[r²SCAN+D3(BJ)] C3H5N3O8 [Cmc21], at 4 GPa: lattice parameter a = 13.56 angstrom, length of lattice vector b = 8.911 angstrom, cell parameter along the c axis = 5.389 angstrom, density = 2.152 g/cm³, average distance from each atom to its closest neighbor = 1.174 angstrom, minimum first-shell distance around C = 1.082 angstrom [experimental value: C3H5N3O8 (Cmc21): a = 14.046, b = 9.607, c = 5.903 Å (293 K, diffraction, on the paper's own axes)]
[AM05] MoRu4Ti5 [P4/mmm]: theoretical band-gap energy = 0.00 eV
[SOGGA11] Co3Cu2Ni [C2/m]: net magnetic moment μ = 0.84 μB per atom
[PET-OMAD-S (machine-learned potential)] CuIn3Sb2Se2 [P-4m2]: formation energy from the elements = -0.20 eV/atom
[HSE] CaO5Ti2 [P-1]: theoretical lowest direct bandgap = 4.568 eV, median optical transition energy = 8.332 eV
[r²SCAN] CMoNTi [R3m], at 6 GPa: lattice parameter a = 3.016 angstrom, cell parameter along the c axis = 15.00 angstrom, density = 7.159 g/cm³, average distance from each atom to its closest neighbor = 2.111 angstrom, minimum first-shell distance around C = 2.096 angstrom, largest C–ligand distance in the first coordination shell = 2.116 angstrom
[r²SCAN] FeNi4SnZn2 [P4/mmm] (remark: not the ground state; doubtful): atomic volume = 12.5 Å3/atom
[PET-MAD-S 1.6+D3(BJ) (machine-learned potential)] As2S2Se [R-3m], +0.75% biaxial strain in the (0001) plane: E(ε) − E(0) = 0.892 meV atom⁻¹, mean in-plane normal stress in the tension-positive convention = 0.878 GPa
[DD-r²SCANH] hexagonal LiO [P63/mmc]: theoretical band-gap energy = 6.61 eV [experimental value: optical gap = 3.0 eV (powder, 295 K, UV/Vis diffuse reflectance)]
[GGA-PBEsol] C54 Ge2Ti, +3% uniaxial strain along [010]: D(E) averaged from about 0.2 eV below to about 0.2 eV above EF = 0.370 states/eV per atom, E(ε) − E(0) = 9.261 meV atom⁻¹, σ_uniaxial (tensile > 0) = 6.558 GPa
[GGA-PBEsol] CoNi2Ru [Imm2], +1.5% uniaxial strain along [001]: largest Co–ligand distance in the first coordination shell = 2.572 angstrom, mean lateral strain ε_lat = -0.392 %
[GGA-PBEsol] B2Ir3Pu [P6/mmm]: atomic volume = 13.2 Å3/atom
[MACE-MPA-0 (machine-learned potential)] Cl3CsNb [P6_3/mmc] (remark: doubtful: it relaxed to a cell whose proportions differ from the given one's by over 8%; without LO-TO splitting): highest phonon wavenumber at q = 0 (without LO–TO splitting) = 243 cm^-1
[HSE06+D3(BJ)] HfPt2S2Se4 [P3m1] (remark: doubtful: it includes the strain energy of another functional's geometry): formation energy from the elements = -0.86 eV/atom
[r²SCAN] Cd6MgTe7 [R3m]: reciprocal of the direction-averaged inverse hole effective mass = 0.268 m0
[r²SCAN] Ba2YZrO6 [C2/m]: atomic volume = 15.9 Å3/atom